Computed values

Q: What does HSE12 give for BaBiN3 [Pm-3m] (on the lattice of BaBiO3)?
A: The calculated band gap Eg is 0.00 eV.

Task: estimate the HSE06+D3 result for C16H10HgN4S4 [C2] (-0.8% (001) biaxial strain).
Answer: distance from S to its farthest first-shell neighbor 1.722 Å

Q: What does PBEsol give for MgCdCoAs2O8 [P1] (+0.8% (001) biaxial strain) (remark: doubtful)?
A: The orientationally averaged effective hole mass (harmonic average) is 5.072 m_0.

Q: What does r²SCAN+D3(BJ) give for HfNbSnS6 [P-31c]?
A: The theoretical density is 4.880 g/cc, the avg. NN distance rNN is 2.498 Å, the cell length a is 6.293 Å and the unit-cell edge length c is 11.56 Å.

Task: estimate the GAM result for KOsBr6 [R-3m] (at 1 GPa).
Answer: V/N 34.8 Å^3/atom

Q: What does PBEsol give for VCrFe4Pt18 [I4/mmm] (-2.4% (001) biaxial strain) (remark: not the ground state)?
A: The net magnetization is 0.88 μB/atom.

Task: estimate the r2SCAN result for Ni5AgCu4Sb2 [Cm].
Answer: ⟨d⟩ from the Sb site to its 14 NNs 2.739 Å

Task: estimate the GAM result for A-type Pm2O3.
Answer: V/N 15.6 Å^3/atom

Task: estimate the PET-OMat-S (machine-learned potential) result for TaNb3N4 [C2/c].
Answer: V/N 10.9 Å^3/atom

Q: What does PBEsol give for Fe4Co6Pd5Pt [P-1]?
A: The theoretical density is 10.86 g/cc.

Task: estimate the HSE06 result for Al2Ge2TeSe [P2/m].
Answer: calculated Eg (direct) 1.597 eV

Q: What does PBEsol+U give for Cs2PtBr6 [Fm-3m] (in the Cs2NpBr6 lattice)?
A: The calculated band gap Eg is 1.49 eV.
As measured, unstrained Cs2PtBr6 (Fm-3m) has an optical gap of 1.88 eV (powder).

Task: estimate the PBEsol result for In4BNP4 [R3m] (-3.6% axial strain in the [0001] direction).
Answer: E_strain 13.14 meV atom⁻¹ and σ (uniaxial, tension positive) -5.568 GPa

Q: What does HSE06 give for BaAu2P4 [Fddd] (external pressure of 2 GPa)?
A: The cell length a is 6.439 Å, the unit-cell edge length b is 8.885 Å, the unit-cell edge length c is 21.71 Å, the theoretical density is 7.007 g/cc, the avg. NN distance rNN is 2.396 Å and the shortest center-to-vertex distance in the P coordination polyhedron is 2.189 Å.
Experiment gives BaAu2P4 (Fddd) a = 6.517, b = 8.867, c = 21.844 Å (293 K, diffraction, on the paper's own axes).

Task: estimate the PBEsol+D3 result for C6H5I2N [P2_12_12_1] (-1% (010) biaxial strain).
Answer: conduction-band effective mass 1.74 m_0

Q: What does r²SCAN0 give for ScGe2SbTe5 [P3m1]?
A: The calculated band gap Eg is 1.23 eV.

Task: estimate the r2SCAN result for ScSiO [R-3m] (in the YSiO lattice).
Answer: calculated band gap Eg 0.27 eV

Q: What does HSE06 give for MnV2B4 [Immm]?
A: The electronic DOS in a window of about ±0.2 eV centered on the Fermi energy is 0.255 states/eV per atom, the spin polarization around the Fermi energy is 17.36 % and the maximum local spin moment is 3.067 μ_B.

Q: What does r²SCAN+rVV10 give for Ni2SSe2 [R-3m] (external pressure of 3 GPa)?
A: The dilatation ΔV/V is -3.617 %.

Q: What does MS-PBEl give for SrCd3Au4 [P3m1]?
A: The electronic DOS in a window of about ±0.2 eV centered on the Fermi energy is 0.395 states/eV per atom.

Task: estimate the HSE12s result for SbAs [Pmma] (Pmma atomic arrangement with 33% mixed pairs) (remark: doubtful).
Answer: electronic DOS in a window of about ±0.4 eV centered on the Fermi energy 0.144 states/eV per atom

Q: What does PET-OMat-S (machine-learned potential) give for NbAu4 [I4/m]?
A: The GH is 32.13 GPa, the VRH-averaged elastic modulus E is 89.90 GPa, the C11 is 176.0 GPa, the C12 is 128.3 GPa, the C13 is 137.5 GPa and the C33 is 174.8 GPa.

Q: What does r²SCAN+rVV10 give for Zr2TiCo3Cu6 [Cmmm] (remark: doubtful: it includes the strain energy of another functional's geometry)?
A: The E_f is -0.09 eV/atom.

Q: What does BLYP give for Ba2CaTaO6 [C2/m] (-0.5% (001) biaxial strain)?
A: The electronic DOS in a window of about ±0.2 eV centered on the Fermi energy is 0.951 states/eV per atom.

Task: estimate the r2SCAN result for TaVSi2As2 [P4mm] (+3.6% biaxial strain parallel to (110), zero out-of-plane strain).
Answer: electronic DOS in a window of about ±0.2 eV centered on the Fermi energy 0.249 states/eV per atom, E_strain 45.65 meV atom⁻¹ and average in-plane stress (tensile positive) 12.04 GPa

Task: estimate the HSE06 result for Cd3SbBr3 [Pm].
Answer: calculated band gap Eg 1.38 eV

Task: estimate the N12 result for Mn5Pd [P-3m1] (in the Co5Pd lattice) (remark: doubtful).
Answer: calculated band gap Eg 0.00 eV

Task: estimate the PBEsol result for NaInAsH [P6_3mc].
Answer: V/N 20.9 Å^3/atom

Q: What does rev-vdW-DF2 give for SnPt4Se10 [C2/m] (at 3 GPa)?
A: The electronic DOS in a window of about ±0.4 eV centered on the Fermi energy is 0.253 states/eV per atom.

Task: estimate the LAK result for La2PbHfO6 [R3].
Answer: V/N 16.7 Å^3/atom

Task: estimate the HSE06+D3(BJ) result for S [I4/mmm].
Answer: calculated band gap Eg 0.00 eV
Experiment gives S (Fddd) a band gap of 2.6 eV (300 K).

Task: estimate the SevenNet-l3i5 (machine-learned potential) result for CaPd6Bi [Cmmm] (atomic ordering with P4/mmm symmetry).
Answer: V/N 17.6 Å^3/atom